{"compound": "tetragonal Hf2ZrCN2", "space_group": "#107", "method": "SevenNet-0 (machine-learned potential)", "remark": "without LO-TO splitting", "highest phonon wavenumber at q = 0 (without LO–TO splitting) [cm^-1]": 585}
{"compound": "Ga2Al3P2As3", "space_group": "Cm", "method": "PET-OMat-S (machine-learned potential)", "remark": "without LO-TO splitting", "highest phonon wavenumber at q = 0 (without LO–TO splitting) [cm^-1]": 410}
{"compound": "TiNb3C2N2", "space_group": "P-6m2", "method": "PET-OMat-S (machine-learned potential)", "remark": "without LO-TO splitting", "highest phonon wavenumber at q = 0 (without LO–TO splitting) [cm^-1]": 697}
{"compound": "trigonal MgSnN2", "space_group": "#156", "method": "DFT (PBEsol)", "remark": "without LO-TO splitting", "highest phonon wavenumber at q = 0 (without LO–TO splitting) [cm^-1]": 658}
{"compound": "monoclinic In4AlP3As2", "space_group": "#8", "method": "DFT (PBEsol)", "remark": "without LO-TO splitting", "highest phonon wavenumber at q = 0 (without LO–TO splitting) [cm^-1]": 411}
{"compound": "anti-Ruddlesden-Popper Sr4Sb2O", "method": "DFT (PBEsol)", "remark": "without LO-TO splitting", "highest phonon wavenumber at q = 0 (without LO–TO splitting) [cm^-1]": 298}
{"compound": "orthorhombic Ti2CoNiSi2", "space_group": "#31", "method": "PET-OMat-S (machine-learned potential)", "remark": "without LO-TO splitting", "highest phonon wavenumber at q = 0 (without LO–TO splitting) [cm^-1]": 425}
{"compound": "monoclinic BiSb3Se6", "space_group": "#8", "method": "MACE-MPA-0+D3(BJ) (machine-learned potential)", "remark": "without LO-TO splitting", "highest phonon wavenumber at q = 0 (without LO–TO splitting) [cm^-1]": 204}
{"compound": "monoclinic PtCu5", "space_group": "#12", "method": "MEAM (force field)", "remark": "without LO-TO splitting", "highest phonon wavenumber at q = 0 (without LO–TO splitting) [cm^-1]": 209}
{"compound": "rhombohedral In2GaAl2As5", "space_group": "#160", "method": "PET-OMAD-S (machine-learned potential)", "remark": "without LO-TO splitting", "highest phonon wavenumber at q = 0 (without LO–TO splitting) [cm^-1]": 362}
{"compound": "Sb2SSeTe", "space_group": "R3m", "method": "PET-MAD-S 1.6+D3(BJ) (machine-learned potential)", "remark": "without LO-TO splitting", "highest phonon wavenumber at q = 0 (without LO–TO splitting) [cm^-1]": 251}
{"compound": "Ta2W2Mo", "space_group": "Fmm2", "method": "PET-MAD-S 1.6 (machine-learned potential)", "remark": "without LO-TO splitting", "highest phonon wavenumber at q = 0 (without LO–TO splitting) [cm^-1]": 197}
{"compound": "Zn2SeTe", "space_group": "Pmn21", "method": "MACE-MPA-0 (machine-learned potential)", "remark": "without LO-TO splitting", "highest phonon wavenumber at q = 0 (without LO–TO splitting) [cm^-1]": 192}
{"compound": "TiIrO4", "space_group": "P21/c", "method": "SevenNet-l3i5 (machine-learned potential)", "remark": "without LO-TO splitting", "highest phonon wavenumber at q = 0 (without LO–TO splitting) [cm^-1]": 692}
{"compound": "HfMo2Si6", "space_group": "C222", "method": "PET-OMAD-S (machine-learned potential)", "remark": "without LO-TO splitting", "highest phonon wavenumber at q = 0 (without LO–TO splitting) [cm^-1]": 407}
{"compound": "orthorhombic Ta3Ge4Si2", "space_group": "#21", "method": "SevenNet-l3i5 (machine-learned potential)", "remark": "without LO-TO splitting", "highest phonon wavenumber at q = 0 (without LO–TO splitting) [cm^-1]": 353}
{"compound": "Zn5S2Se2Te", "space_group": "I-4m2", "method": "Stillinger-Weber (force field)", "remark": "without LO-TO splitting", "highest phonon wavenumber at q = 0 (without LO–TO splitting) [cm^-1]": 443}
{"compound": "TaNbAl6", "space_group": "C2/m", "method": "PET-OMat-S (machine-learned potential)", "remark": "without LO-TO splitting", "highest phonon wavenumber at q = 0 (without LO–TO splitting) [cm^-1]": 350}
{"compound": "BiSbSeTe2", "space_group": "R3m", "method": "PBE+D3", "remark": "without LO-TO splitting", "highest phonon wavenumber at q = 0 (without LO–TO splitting) [cm^-1]": 170}
{"compound": "tetragonal Ti2AuCu", "space_group": "#99", "method": "PET-OMAD-S (machine-learned potential)", "remark": "without LO-TO splitting", "highest phonon wavenumber at q = 0 (without LO–TO splitting) [cm^-1]": 294}
{"compound": "tetragonal ScMo2Ga4", "space_group": "#139", "method": "DFT (PBEsol)", "remark": "without LO-TO splitting", "highest phonon wavenumber at q = 0 (without LO–TO splitting) [cm^-1]": 303}
{"compound": "TaNbN", "space_group": "P3m1", "method": "MACE-MPA-0 (machine-learned potential)", "remark": "without LO-TO splitting", "highest phonon wavenumber at q = 0 (without LO–TO splitting) [cm^-1]": 529}
{"compound": "RuNi2Si6", "space_group": "Immm", "method": "PET-OMat-S (machine-learned potential)", "remark": "without LO-TO splitting", "highest phonon wavenumber at q = 0 (without LO–TO splitting) [cm^-1]": 374}
{"compound": "orthorhombic TiMo3N2", "space_group": "#44", "method": "DFT (PBEsol)", "remark": "without LO-TO splitting", "highest phonon wavenumber at q = 0 (without LO–TO splitting) [cm^-1]": 647}
{"compound": "monoclinic Ni3Al4", "space_group": "#12", "method": "EAM (force field)", "remark": "without LO-TO splitting", "highest phonon wavenumber at q = 0 (without LO–TO splitting) [cm^-1]": 374}
{"compound": "Si3Ge2Sn", "space_group": "P3m1", "method": "DFT (PBEsol)", "remark": "without LO-TO splitting", "highest phonon wavenumber at q = 0 (without LO–TO splitting) [cm^-1]": 464}
{"compound": "orthorhombic NiPdSi2", "space_group": "#31", "method": "PET-OMat-S (machine-learned potential)", "remark": "without LO-TO splitting", "highest phonon wavenumber at q = 0 (without LO–TO splitting) [cm^-1]": 416}
{"compound": "rhombohedral CaInAlO4", "space_group": "#160", "method": "DFT (PBEsol)", "remark": "without LO-TO splitting", "highest phonon wavenumber at q = 0 (without LO–TO splitting) [cm^-1]": 705}
{"compound": "Sc2TiSiO7", "space_group": "Cm", "method": "DFT (PBEsol)", "remark": "without LO-TO splitting", "highest phonon wavenumber at q = 0 (without LO–TO splitting) [cm^-1]": 991}
{"compound": "monoclinic HfMoO5", "space_group": "#8", "method": "PET-MAD-S 1.6 (machine-learned potential)", "remark": "without LO-TO splitting", "highest phonon wavenumber at q = 0 (without LO–TO splitting) [cm^-1]": 899}
{"compound": "trigonal AgGaO2", "space_group": "#156", "experimental value": "AgGaO2 (3-layer polytype, R-3m): highest zone-centre phonon = 674 cm⁻¹ (powder, Raman)", "method": "SevenNet-0 (machine-learned potential)", "remark": "without LO-TO splitting", "highest phonon wavenumber at q = 0 (without LO–TO splitting) [cm^-1]": 724}
{"compound": "orthorhombic PdNiGaAs", "space_group": "#31", "method": "MACE-MPA-0 (machine-learned potential)", "remark": "without LO-TO splitting", "highest phonon wavenumber at q = 0 (without LO–TO splitting) [cm^-1]": 221}